DFT results

BiSbSe3, sheet; HSE06 (remark: doubtful); valence band maximum below the vacuum level 6.2 eV
rock-salt LiCl (space group Fm-3m); PBE+D3(BJ); atomic volume 16 Å³ per atom [measured: volume 17.00 Å³/atom (diffraction)]
FeB-type HfSi, (001) slab, 10.4 Å thick layer; PBEsol; mean nearest-neighbour distance 2.548 Å; geometric slab thickness excluding atomic radii 9.455 Å; minimum nearest-neighbour distance 2.412 Å
chalcopyrite CuGaSe2, (110) slab, 17.7 Å thick layer; HSE06; calculated lowest direct bandgap 1.811 eV [measured: bulk CuGaSe2 (chalcopyrite, I-42d): band gap 1.7 eV]
ordered In0.4Ga0.6P (space group R3m), (11-20) slab, 5.9 Å thick layer; LDA; calculated energy gap 0.4 eV [measured: In0.4Ga0.6P (alloy, F-43m): optical gap 1.85 eV (approximate, 3.5-4 nm film made by ion implantation on GaP(111), optical absorption)]
PdHfO3 (space group R-3), (11-20) surface, 11.0 Å film; PBE (remark: doubtful: the cells may differ in a second way, such as a distortion that only some of them made, so their differences needn't come from the stated change); γ_surf -0.4 J m-2
Sn4GeSeTe4 (space group R3m), (11-20) slab, 8.7 Å thick layer; PBEsol; CBM depth below vacuum 4.1 eV
ordered GeTe0.5S0.5, freestanding sheet; SevenNet-0 (machine-learned potential); heat of formation -0.1 eV/atom
InGa2AlO6 (space group R3); vdW-DF-cx (remark: doubtful); m_h* (harmonic average over directions) 1.605 m₀
α-Nb2C (space group Pnma), neutral Nb vacancy (VNb) (site 1 of 2), 24-atom supercell, C-rich conditions; MACE-MPA-0 (machine-learned potential); E_f 3.2 eV
ordered MoSe0.5Te1.5 (space group P3m1), Sb substitutional on Te (SbTe) (site 3 of 3), 1/12 substitution; r2SCAN+rVV10 (remark: doubtful: it includes the strain energy of another functional's geometry); substitution energy E_sub 1.2 eV
GeSi3 (space group R3m), As substituting for Ge, 1 in 7; PBE; cell length a 3.900 Å; c-axis lattice parameter 19.19 Å; mean distance between the dopant and its 4 nearest neighbours 2.444 Å; relative change in mean atomic volume -0.351 %
ordered In0.5Ga0.5N (space group Pmc2_1), (010) slab, 5.8 Å thick layer; PBEsol; valence band maximum below the vacuum level 5.3 eV
MgZnGe2O6 (space group R3); r2SCAN; electron effective mass m* 0.30 m₀
ZnGeSb2 (space group P-4m2), freestanding sheet, 1-layer-thick film; rev-vdW-DF2; WF 4.5 eV
MgLa2TiO6 (space group P2_1/c), (010) slab, 11.1 Å thick layer; PBEsol; CBM depth below vacuum 2.9 eV